Computed values

## Nb2MoSi6 (C222, orthorhombic), ε_biax = -1.5% in the (001) plane
MACE-MPA-0 (machine-learned potential) results
energy relative to the unstrained cell: 7.934 meV/atom
mean in-plane stress, positive in tension: -6.182 GPa

## WMoGeSi3 (Amm2, orthorhombic)
WC results
formation energy: -0.4 eV/atom

## molybdenum monocarbide (MoC) (P63/mmc, hexagonal)
optB88-vdW results
volume: 10 Å³/atom

## gallium monosulfide (GaS), two-dimensional structure, +1% in-plane uniaxial strain perpendicular to the shortest lattice vector
DFT (r2SCAN) results
ionization potential: 6.5 eV

## NiAs-type chromium monoantimonide
DFT (LDA) results
magnetic moment: 1.3 μB/atom

## FeBiBr (Pmn21, orthorhombic)
SevenNet-l3i5 (machine-learned potential) results
bulk modulus: 60 GPa

## Ge3Si (P3m1, trigonal), -1.5% [0001] uniaxial strain, lateral dimensions fixed
DFT-PBEsol results
energy relative to the unstrained cell: 2.942 meV/atom
uniaxial stress, positive in tension: -2.744 GPa

## fcc gold, ε_biax = -2.25% in the (001) plane
DFT-PBEsol results
volume: 17 Å³/atom
lab value: unstrained Au (Fm-3m): volume 16.96 Å³/atom (diffraction)

## CoAl5 (R-3c)
BLYP results
calculated band gap: 0.0 eV

## ZrSn2S3Se3 (P3m1)
hybrid DFT (HSE06) results
calculated smallest direct gap: 1.645 eV

## NbSSe (P63mc), at 1 GPa
DFT (r2SCAN) results
density of states within about 0.2 eV of the Fermi level: 0.913 states/eV per atom

## AlGaAs2 (Ima2, orthorhombic)
GFN1-xTB (tight binding) results
energy relative to the P-4m2 order: 2.502 meV/atom